First-principles data

When Ba2GeSe4 in Ama2, orthorhombic is calculated with SevenNet-0 (machine-learned potential) (remark: without LO-TO splitting), the highest zone-center phonon frequency is 249 cm-1.
We ran PBEsol on Ag6O6P2SSe in R3, rhombohedral and found that its formation energy is -0.33 eV/atom.
We ran PET-MAD-S 1.6 (machine-learned potential) on Al4GaInSb6 in P3m1, trigonal and found that its volume is 30.3 Å³/atom.
When Ca2O3S3ScW in P1, triclinic is calculated with PBEsol, the shear modulus (Hill average) is 27.07 GPa, the Young's modulus (Hill average) is 72.31 GPa, the Poisson's ratio (Hill average) is 0.336, the longitudinal speed of sound in a polycrystal is 4.945 km/s, the transverse speed of sound in a polycrystal is 2.460 km/s and the elastic Debye temperature is 320.8 K.
When Sc2AuGa3 in P3m1 is calculated with LDA, the formation energy is -0.75 eV/atom.
We ran HSE06+D3(BJ) on C2Cl4S2 in P2_1/c, monoclinic (P = 1.5 GPa) and found that its lowest optical phonon at the zone centre (negative if imaginary) is 35.18 cm⁻¹.
We ran MS1 on thortveitite-type Ge2O7Sc2 (+0.75% biaxial strain parallel to (100)) and found that its calculated smallest direct gap is 4.924 eV.
We ran PBEsol+SOC on Ba2GdO6Ta in Fm-3m, cubic and found that its net magnetic moment is 0.70 μB/atom.
When MgLaScCd in F-43m is calculated with SevenNet-0 (machine-learned potential), the formation energy is -0.18 eV/atom.
We ran MACE-MPA-0 (machine-learned potential) on Ge4HfTa4Ti2Zr in Amm2, orthorhombic and found that its formation energy is -0.51 eV/atom.
We ran PBEsol on GaNbO4 in I-4, tetragonal and found that its lowest optical phonon at the zone centre (negative if imaginary) is 29.50 cm⁻¹, its mean electronic relative permittivity is 2.462, its long-wavelength refractive index (mean over directions) is 1.569 and its birefringence (extraordinary less ordinary index) is 0.000.
We ran HSE03+SOC on Pb4S3Se2Zn in R3m, rhombohedral and found that its calculated smallest direct gap is 1.063 eV.
We ran PBEsol on In4AlP4As in I-4m2 and found that its bulk modulus is 68 GPa.
We ran PBEsol on CMoN2Ta2 in Ama2, orthorhombic and found that its elastic Debye temperature is 557.9 K.
When V2W in Fd-3m, cubic is calculated with r²SCAN, the volume is 14.1 Å³/atom.
When MnNb2 in I4/mcm, tetragonal is calculated with MACE-MPA-0 (machine-learned potential), the lowest optical phonon at the zone centre (negative if imaginary) is 85.83 cm⁻¹.
We ran HSE06 on In2AlN3 in P3m1 (at 15 GPa) and found that its calculated band gap is 1.66 eV.
When O2Sr in C2/c, monoclinic (ε_biax = -2.25% in the (001) plane, all other strains zero) is calculated with r²SCAN, the calculated smallest direct gap is 3.985 eV.
When C3Ge2Si5 in I-4m2, tetragonal (ε_biax = +1.6% in the (001) plane, all other strains zero) is calculated with optB88-vdW, the density of states within about 0.2 eV of the Fermi level is 0.163 states/eV per atom.
We ran PBEsol on CaO2 in Cmcm, orthorhombic (-3% biaxial strain parallel to (001)) and found that its volume is 13.3 Å³/atom.
When As2GaIn3Sb2 in Cm, monoclinic is calculated with HISS+SOC (remark: doubtful: the gap is so narrow that the bands may be inverted), the hole mass (harmonic mean over directions) is 0.061 m_e.
We ran PET-MAD-S 1.6 (machine-learned potential) on Ag2Ir5 in I4/mmm and found that its lowest optical phonon at the zone centre (negative if imaginary) is 57.70 cm⁻¹.
When Ga2Sb in P6_3/mmc, hexagonal (uniaxial [0001] strain of +1.2%) is calculated with HSE06, the density of states within about 0.2 eV of the Fermi level is 0.304 states/eV per atom and the uniaxial stress, positive in tension is 1.289 GPa.
When V2Fe in P-3m1 (at 2.5 GPa) is calculated with PBEsol, the volume is 11.6 Å³/atom.
When TiPtCoAl in F-43m is calculated with HSE06 (remark: not the ground state), the bulk modulus is 185 GPa.
When O4SnZr in Cmmm, orthorhombic (1/1 SL) is calculated with r²SCAN, the mean lattice thermal conductivity at 300 K is 29.10 W/(m K) and the mean lattice thermal conductivity at 300 K with a single isotope of each element is 29.91 W/(m K).
We ran GW (G₀W₀@r2SCAN) on PtN2 in Pa-3 (+1.6% biaxial strain in the (001) plane) and found that its calculated band gap is 1.82 eV.
Experimentally, unstrained Ga2PAs (alloy, F-43m) has a band gap of 2.0 eV (300 K). When Ga2PAs in P3m1 (+1% biaxial strain in the (0001) plane, other dimensions held) is calculated with LDA, the calculated band gap is 0.61 eV.
When NiPtV in P-6m2, hexagonal is calculated with HISS, the volume is 12.7 Å³/atom.
We ran MACE-MPA-0 (machine-learned potential) on Sr3LaO4 in C2/m and found that its volume is 18.2 Å³/atom.
We ran PBEsol on CClO2Pb in C2/m, monoclinic (ε_biax = +2% in the (010) plane, all other strains zero) and found that its energy relative to the unstrained cell is 3.098 meV/atom and its mean in-plane stress, positive in tension is 1.314 GPa.
When L10 IrMn in P4/mmm (+1.8% shear strain between [110] and [001]) is calculated with rSCAN, the net magnetic moment is 0.00 μB/atom.